Calculations on triclinic Zn3Pb3Te4Se2 (space group P1) with rVV10 yield a V/N of 34 A^3/atom. With EAM (force field), we obtain for tetragonal Co3W (space group I4/mmm) (remark: doubtful: it relaxed to a cell whose proportions differ from the given one's by over 8%) a V/N of 12 A^3/atom. Measurements on Co3W (P63/mmc) find a volume of 11.69 Å³/atom (diffraction). Calculations on cubic NbO (space group Pm-3m) (at 2.5 GPa) with r2SCAN meta-GGA yield a V/N of 12 A^3/atom. As measured, NbO (Pm-3m) at ambient pressure has a volume of 12.44 Å³/atom (diffraction). Calculations on tetragonal TiSiO4 (space group I-4) (+2% biaxial strain in the (001) plane) with rigid-ion Morse (force field) yield a V/N of 20 A^3/atom. With PET-OMat-S (machine-learned potential), we obtain for monoclinic Al2InScN4 (space group C2/m) (+0.8% biaxial strain in the (100) plane) a V/N of 10 A^3/atom. With DFT (PBEsol), we obtain for monoclinic Ca4Sr2Te5Se (space group C2/m) a V/N of 32 A^3/atom. With vdW-DF2, we obtain for TiPtPd (space group P4/nmm) a V/N of 17 A^3/atom. Calculations on BaSrNb2O6 (space group Fm-3m) (at 10 GPa) with DFT-LDA yield a V/N of 12 A^3/atom. Calculations on trigonal GaIn2PSb2 (space group P3m1) with PET-OMat-S (machine-learned potential) yield a V/N of 31 A^3/atom. With HSE12s, we obtain for tetragonal Ir2Ti2Eu (space group I4/mmm) a V/N of 20 A^3/atom. Calculations on CaZrZnGa (space group F-43m) with DFT (PBEsol) yield a V/N of 20 A^3/atom. With HSE06 hybrid DFT, we obtain for cubic ZrHfBa2O6 (space group Fm-3m) a V/N of 15 A^3/atom. With HSE06 hybrid DFT, we obtain for AlB2-type NbB2 (space group P6/mmm) a V/N of 9 A^3/atom. With DFT (PBEsol), we obtain for monoclinic GaSc2N3 (space group C2/m) a V/N of 11 A^3/atom. Calculations on 2H-CuYO2 (space group P6_3/mmc) (+0.5% biaxial strain in the (0001) plane) with DFT (PBEsol) yield a V/N of 15 A^3/atom. Calculations on CdHg2ZnTe4 (space group P-4m2) with r²SCAN+rVV10+SOC yield a V/N of 33 A^3/atom. Calculations on cubic SnMg6O8 (space group Fm-3m) with r2SCAN meta-GGA yield a V/N of 10 A^3/atom. Calculations on cubic InMgF6 (space group Fm-3m) with DFT (PBEsol) yield a V/N of 17 A^3/atom. With rev-vdW-DF2, we obtain for AlGeTe3 (space group P-31m) a V/N of 31 A^3/atom. With HSE06 hybrid DFT, we obtain for cubic Co4NiTa (space group F-43m) a V/N of 12 A^3/atom. Calculations on NaLaZrO4 (space group P4/nmm) with r2SCAN meta-GGA yield a V/N of 15 A^3/atom. Calculations on rhombohedral Au2GeSb (space group R3m) with HSE06 hybrid DFT yield a V/N of 22 A^3/atom. With r²SCAN+D3(BJ), we obtain for monoclinic Al7InN5AsP2 (space group Pm) a V/N of 14 A^3/atom. Calculations on B19 PtV with DFT-LDA yield a V/N of 14 A^3/atom. Experiment gives PtV (P4/mmm) a volume of 14.08 Å³/atom (diffraction).